DFT results

## thallium mercury telluride Tl₂Hg₃Te₄ in C2/c
r²SCANh results
theoretical VBM–CBM gap: 1.65 eV
measured: optical gap = 0.9 eV (at an unstated temperature)

## CuInSiTe₄ in I4̄
HSE06+D3 results
theoretical VBM–CBM gap: 1.69 eV

## LaYSiO₄(CN₂) in P2₁/c
HSE06 results
theoretical VBM–CBM gap: 5.25 eV

## In₃₁SbO₄₈ in R3, no spin
r²SCANh results
theoretical VBM–CBM gap: 1.05 eV

## Cu2AlBSe4 in I-4
DD-RSH-CAM with spin-orbit coupling results
theoretical VBM–CBM gap: 3.01 eV

## cesium barium chloride Cs₂BaCl₄ in I4̄2d
HSE06 results
theoretical VBM–CBM gap: 6.46 eV

## thulium indium aluminum phosphide TmIn₃Al₈P₁₂ in P1
DD-RSH-CAM results
remark: 4f levels left out
theoretical VBM–CBM gap: 2.50 eV

## spinel CoRh₂O₄
PBE0 results
theoretical VBM–CBM gap: 3.50 eV

## iron gold selenide Fe₈AuSe₁₅ in P1
HSE06 results
theoretical VBM–CBM gap: 0.35 eV

## yttrium gallium phosphide Y₂GaP in Cmcm
HSE06 results
theoretical VBM–CBM gap: 0.00 eV

## V₃₆C₂₃P in Pmm2, no spin
r2SCAN results
theoretical VBM–CBM gap: 0.00 eV

## alpha-AlO(OH)
DD-r²SCANH results
theoretical VBM–CBM gap: 9.77 eV

## Hg₄SiSe₆ in Cc
HSE06 results
theoretical VBM–CBM gap: 0.73 eV

## barium calcium oxide BaCa₂O₃ in P3̄m1
HSE06 results
theoretical VBM–CBM gap: 3.86 eV

## MgSnAsP in I212121
an optimally tuned hybrid with spin-orbit coupling results
theoretical VBM–CBM gap: 1.84 eV

## monoclinic NiWO₄
HSE06 results
theoretical VBM–CBM gap: 3.91 eV
measured: band gap = 2.97 eV (wolframite)

## yttrium zirconium vanadium oxide Y₁₇Zr₆VO₃₆ in P1
HSE06 results
theoretical VBM–CBM gap: 1.41 eV

## 1T-MnSe₂
r2SCAN results
theoretical VBM–CBM gap: 0.00 eV

## Sr₂O(CN₂) in R3̄m
r²SCAN+rVV10 results
theoretical VBM–CBM gap: 4.00 eV

## lanthanum magnesium antimonide La₂Mg₂Sb₃ in C2/m
r²SCAN+rVV10 results
theoretical VBM–CBM gap: 0.00 eV

## sodium lutetium titanium oxide NaLuTi₂O₆ in Pmn2₁
HSE06 results
theoretical VBM–CBM gap: 4.10 eV

## TaSbO₄ in Pbcn
r²SCAN+rVV10 results
theoretical VBM–CBM gap: 2.68 eV
measured: TaSbO4 (phase not stated): band gap = 3.7 eV (powder)

## In15GaSb16 in Cm
HSE06 results
theoretical VBM–CBM gap: 0.35 eV

## Rb₂Sc₂B₂TeO₁₀ in P2₁/c
G0W0 with spin-orbit coupling results
theoretical VBM–CBM gap: 5.74 eV